{"compound": "MgTl2P2 (magnesium thallium phosphide)", "space_group": "P63/mmc, #194", "method": "AM05", "density of states N(E) averaged over approximately EF ± 0.2 eV [states/eV per atom]": 0.244}
{"compound": "C4H10", "space_group": "P21/c, #14", "system": "external pressure of 3 GPa", "method": "SCC-DFTB+LJ (tight binding)", "remark": "doubtful", "CBM effective mass [m₀]": 1.02}
{"compound": "ordered Zr2Zn0.5Cd0.5", "space_group": "P4/nmm, #129", "method": "DFT (r2SCAN)", "density of states N(E) averaged over approximately EF ± 0.4 eV [states/eV per atom]": 0.883}
{"compound": "LiAgAl2Sn2Se8", "space_group": "Imm2, #44", "system": "uniaxially strained by +1% along [001]", "method": "DFT (r2SCAN)", "strong-absorption edge at α = 10 × 10⁴ cm⁻¹ [eV]": 2.586, "589 nm reflectivity [%]": 25.30, "n(589 nm)": 2.982, "extinction coefficient at 589 nm": 0.335, "n(193 nm)": 1.939, "extinction coefficient at 193 nm": 2.296}
{"compound": "Ga3Al2P2Sb3", "space_group": "I-4m2", "method": "DFT (PBEsol)", "density [g cm⁻³]": 4.559, "mean nearest-neighbour (NN) spacing [Å]": 2.501, "a-axis length [Å]": 4.146, "unit-cell parameter c [Å]": 29.26, "average nearest-neighbor distance at the 4-coordinate P site [Å]": 2.433}
{"compound": "TaNbB3 (tantalum niobium boride)", "space_group": "Amm2, #38", "method": "DFT (r2SCAN)", "density of states N(E) averaged over approximately EF ± 0.2 eV [states/eV per atom]": 0.250}
{"compound": "intermetallic TaVCo3Cu", "space_group": "R3m, #160", "method": "DFT (PBEsol)", "heat of formation [eV per atom]": -0.1}
{"compound": "Na2AlH5", "space_group": "P4/mmm", "method": "DFT (PBEsol)", "cell volume per atom [Å3/atom]": 12}
{"compound": "intermetallic ZrMnIr", "space_group": "Imma, #74", "system": "-0.75% isotropic strain within the (001) plane", "method": "DFT (PBEsol)", "calculated bandgap energy [eV]": 0.0}
{"compound": "monoclinic Cu2GeS3", "system": "-3% isotropic strain within the (100) plane", "method": "B3LYP", "calculated direct band gap [eV]": 1.863, "experiment": "unstrained Cu2GeS3 (Cc): band gap 1.65 eV (powder, 295 K, quantum-efficiency edge)"}
{"compound": "intermetallic CrPd3", "space_group": "I4/mmm, #139", "system": "-1.6% isotropic strain within the (001) plane", "method": "DFT (PBEsol)", "a-axis length [Å]": 3.783, "unit-cell parameter c [Å]": 15.56, "density [g cm⁻³]": 11.07, "mean nearest-neighbour (NN) spacing [Å]": 2.675, "minimum first-shell distance around Pd [Å]": 2.675, "distance from Pd to its farthest first-shell neighbor [Å]": 2.726}
{"compound": "Pt8Cd", "space_group": "I4/mmm", "method": "LDA (VWN)", "density of states N(E) averaged over approximately EF ± 0.2 eV [states/eV per atom]": 1.099}